Task: estimate the DFT-LDA result for V$_{2}$IrNi$_{2}$Si$_{4}$ (P3m1).
Answer: net moment 0.14 μB/atom

Q: What does DFT (PBEsol) give for HfFe$_{2}$ (Fd$\bar{3}$m) (in the HfMo$_{2}$ lattice)?
A: The net moment is 1.26 μB/atom.
In experiments on unstrained HfFe2 (MgCu2 type, Fd-3m), the saturation moment per atom is 0.973 μB.

Task: estimate the PBEsol+SOC result for URhSn$_{5}$ (P4/mmm).
Answer: net moment 0.26 μB/atom

Task: estimate the r2SCAN meta-GGA result for CoPd$_{3}$ (P6$_{3}$/mmc).
Answer: net moment 0.79 μB/atom
In the lab, CoPd3 (phase not stated) shows a saturation moment per atom of 0.84 μB.

Q: What does HISS give for infinite-layer LaNiO$_{2}$ (+2.4% axial strain along [001] at fixed cross-section)?
A: The net moment is 0.25 μB/atom.

Task: estimate the WC result for Fe2CoGe (F-43m) (+2% biaxial strain in the (110) plane).
Answer: net moment 1.27 μB/atom
Experimentally, unstrained Fe2CoGe (F-43m) has a saturation moment per atom of 1.35 μB (polycrystal, 5 K, SQUID magnetometry at 5 T).

Task: estimate the DFT (PBEsol) result for Y2TiFe3Ge4 (C222) (on the lattice of Y2MnFe3Ge4).
Answer: net moment 0.28 μB/atom

Q: What does DFT (PBEsol) give for Co$_{2}$NiAl (Fm$\bar{3}$m) (+1.6% axial strain along [111] at fixed cross-section)?
A: The net moment is 0.60 μB/atom.

Task: estimate the DFT (PBEsol) result for HfFeCoIn (F-43m) (on the lattice of TiFeCoIn).
Answer: net moment 0.00 μB/atom

Q: What does HSE06 hybrid DFT give for Fe$_{7}$Ni (Fm$\bar{3}$m) (remark: not the ground state)?
A: The net moment is 2.78 μB/atom.

Task: estimate the DFT (PBEsol) result for Mn$_{2}$Sn (P$\bar{6}$2m) (alternating spin-up and spin-down (0001) planes).
Answer: net moment 0.06 μB/atom
Experiment gives Mn2Sn (P63/mmc) a saturation moment per atom of 0.9 μB.

Q: What does r2SCAN+rVV10 give for ScMnGe (P$\bar{6}$2m)?
A: The net moment is 1.18 μB/atom.